formula & symmetry & theory & cell volume per atom [Å3/atom] & experiment \\
\hline
In$_{3}$Ru & P4$_{2}$/mnm & SCAN & 22.2 & - \\
orthorhombic RhLaO$_{3}$ & - & SCAN & 12.5 & volume 12.43 Å³/atom (294 K, diffraction) \\
In$_{2}$Te$_{3}$ & Imm2 & MS2 & 36.3 & In2Te3 (F-43m): volume 35.18 Å³/atom (diffraction) \\
Nd2Zr2O7 & Fd-3m & vdW-DF3-opt2 & 13.9 & volume 13.86 Å³/atom (diffraction) \\